{"compound": "NiSi2", "space_group": "Fm-3m", "observed": "volume = 13.17 Å³/atom (diffraction)", "method": "GGA-PBEsol", "volume [Å³/atom]": 13.2}
{"compound": "YSbSe4", "space_group": "Cmc21", "system": "at 1.5 GPa", "method": "r²SCAN", "volume [Å³/atom]": 27.0}
{"compound": "CdNiO2", "space_group": "R-3m", "method": "CHGNet 0.3.0 (machine-learned potential)", "volume [Å³/atom]": 11.5}
{"compound": "alpha-GaAsO4", "system": "-2% biaxial strain parallel to (0001)", "observed": "unstrained GaAsO4 (P3121): volume = 13.61 Å³/atom (173 K, diffraction)", "method": "GGA-PBE", "volume [Å³/atom]": 14.2}
{"compound": "Mg2SnGeO6", "space_group": "R3", "method": "SevenNet-l3i5 (machine-learned potential)", "volume [Å³/atom]": 10.7}
{"compound": "CoNiCu", "space_group": "P3m1", "method": "GGA-PBEsol", "volume [Å³/atom]": 10.7}
{"compound": "ZrSn3O8", "space_group": "P3m1", "method": "rigid-ion Morse (force field)", "volume [Å³/atom]": 30.0}
{"compound": "TiMo2NbS8", "space_group": "P3m1", "system": "-1% uniaxial strain along [1-100]", "method": "GFN1-xTB (tight binding)", "volume [Å³/atom]": 17.1}
{"compound": "Pb2PTaO6", "space_group": "Amm2", "method": "GGA-PBEsol", "volume [Å³/atom]": 13.8}
{"compound": "YRh2Si2", "space_group": "I4/mmm", "system": "at 4 GPa", "method": "MACE-MPA-0 (machine-learned potential)", "volume [Å³/atom]": 16.1}
{"compound": "Sr2CuWO6", "space_group": "Fm-3m", "observed": "Sr2CuWO6 (I4/m): volume = 12.40 Å³/atom (diffraction)", "method": "r²SCAN", "volume [Å³/atom]": 12.5}
{"compound": "ZrSiO4", "space_group": "R-3m", "observed": "ZrSiO4 (I41/amd): volume = 10.91 Å³/atom (diffraction)", "method": "LDA", "volume [Å³/atom]": 9.2}